Calculated properties

CrB-type SiYb by DFT-r2SCAN => lattice constant b 10.49 Å, density 7.669 g cm⁻³; vs lab value: density = 8.169 g/cm³ (X-ray)
alpha-BiB3O6 [C2], -2.4% uniaxial strain along [001] by DFT-PBEsol (remark: doubtful) => lattice constant b 5.149 Å; vs lab value: BiB3O6 (C2): a = 7.12, b = 4.995, c = 6.508 Å (four-circle X-ray diffraction, on the paper's own axes)
Br<sub>3</sub>I<sub>3</sub>Rb<sub>2</sub>Sn [Fmm2] by DFT-PBE (remark: doubtful) => lattice constant b 11.61 Å
Mn<sub>2</sub>STe [Pm], uniaxial strain ∥ [100]: +0.75% by DFT-PBEsol => lattice constant b 4.024 Å, c-axis lattice parameter 6.926 Å, density 5.123 g cm⁻³, mean nearest-neighbor separation 2.370 Å, minimum first-shell distance around Mn 2.269 Å, longest center-to-vertex distance in the Mn coordination polyhedron 2.323 Å
Se5S [P1], -1% uniaxial strain along [001] by r²SCAN+D3(BJ) => lattice constant b 6.515 Å, c-axis lattice parameter 6.495 Å, density 4.430 g cm⁻³, mean nearest-neighbor separation 2.302 Å, minimum first-shell distance around S 2.228 Å, longest center-to-vertex distance in the S coordination polyhedron 2.233 Å
Hg<sub>2</sub>Te<sub>3</sub>Zn [C2], under biaxial strain of +1% in the (001) plane by DFT-PBE (remark: doubtful) => lattice constant b 4.965 Å
B<sub>2</sub>C<sub>2</sub>CuLi [Imm2], uniaxial strain ∥ [001]: +1.6% by DFT-PBEsol (remark: doubtful) => lattice constant b 14.71 Å
Cl<sub>4</sub>CuNi [Cmmm] by DFT-PBEsol (remark: doubtful) => lattice constant b 8.370 Å
HfSi<sub>2</sub>Ti [Cmmm] by DFT-r2SCAN (remark: doubtful) => lattice constant b 4.486 Å, c-axis lattice parameter 7.584 Å, mean distance between the hafnium site and the 12 closest atoms 2.884 Å
barium dioxide [Cmcm] by DFT-PBEsol (remark: doubtful) => lattice constant b 7.967 Å
CoNiBr4, sheet by DFT-PBE => lattice constant b 6.476 Å, mean nearest-neighbor separation 2.563 Å, out-of-plane distance between the outermost atoms 2.841 Å, minimum first-shell distance around Co 2.586 Å, longest center-to-vertex distance in the Co coordination polyhedron 2.592 Å
Au<sub>3</sub>Co<sub>3</sub>Sn<sub>2</sub> [Amm2] by DFT-PBEsol => lattice constant b 5.650 Å, density 12.93 g cm⁻³, mean nearest-neighbor separation 2.598 Å
ZnSO4 [Pnma] by DFT-PBEsol => lattice constant b 6.678 Å, mean nearest-neighbor separation 1.567 Å, minimum first-shell distance around S 1.474 Å, longest center-to-vertex distance in the S coordination polyhedron 1.516 Å; vs lab value: a = 8.588, b = 6.74, c = 4.77 Å (298 K, X-ray powder diffraction, on the paper's own axes)
Cl<sub>4</sub>CuIn [P2/m] by PBE+D3(BJ) => lattice constant b 3.718 Å, c-axis lattice parameter 6.400 Å, density 3.859 g cm⁻³, mean nearest-neighbor separation 2.529 Å, lattice angle β of the conventional cell 91.73 °
AlPS<sub>2</sub>Te<sub>2</sub> [C2], under biaxial strain of -1.5% in the (001) plane by PBE+D3(BJ) (remark: doubtful) => lattice constant b 9.344 Å
lead monoxide [Pmn2<sub>1</sub>] by PBE+D3(BJ) (remark: doubtful) => lattice constant b 5.950 Å, c-axis lattice parameter 3.593 Å, mean distance between the lead site and the 3 closest atoms 2.345 Å
M-type LuTaO4 [C2/c] by DFT-PBE (remark: doubtful) => lattice constant b 10.96 Å, mean distance between the lutetium site and the 8 closest atoms 2.343 Å
H<sub>2</sub>KNaS<sub>2</sub> [Pm], under biaxial strain of -0.5% in the (001) plane by DFT-PBE => lattice constant b 4.924 Å, c-axis lattice parameter 6.344 Å, density 1.645 g cm⁻³, mean nearest-neighbor separation 1.860 Å, minimum first-shell distance around H 1.355 Å, longest center-to-vertex distance in the H coordination polyhedron 1.356 Å
As<sub>2</sub>F<sub>4</sub>GeMo [Amm2] by PBE+D3(BJ) (remark: doubtful) => lattice constant b 8.761 Å, c-axis lattice parameter 6.308 Å
Ga<sub>3</sub>Pb<sub>5</sub> [Pmmm] by DFT-PBEsol (remark: doubtful) => lattice constant b 4.289 Å
cesium tetrahydroaluminate [Cmc2<sub>1</sub>] by DFT-PBE (remark: doubtful) => lattice constant b 15.35 Å
SnO, sheet by DFT-PBEsol (remark: doubtful) => lattice constant b 3.770 Å
C<sub>2</sub>LiNa [Imm2] by DFT-PBEsol => lattice constant b 5.082 Å, c-axis lattice parameter 5.920 Å, density 1.496 g cm⁻³, mean nearest-neighbor separation 1.820 Å
ClHgS [P2<sub>1</sub>/m] by PBE+D3(BJ) => lattice constant b 4.777 Å, c-axis lattice parameter 6.616 Å, density 5.902 g cm⁻³, mean nearest-neighbor separation 2.369 Å, lattice angle β of the conventional cell 91.89 °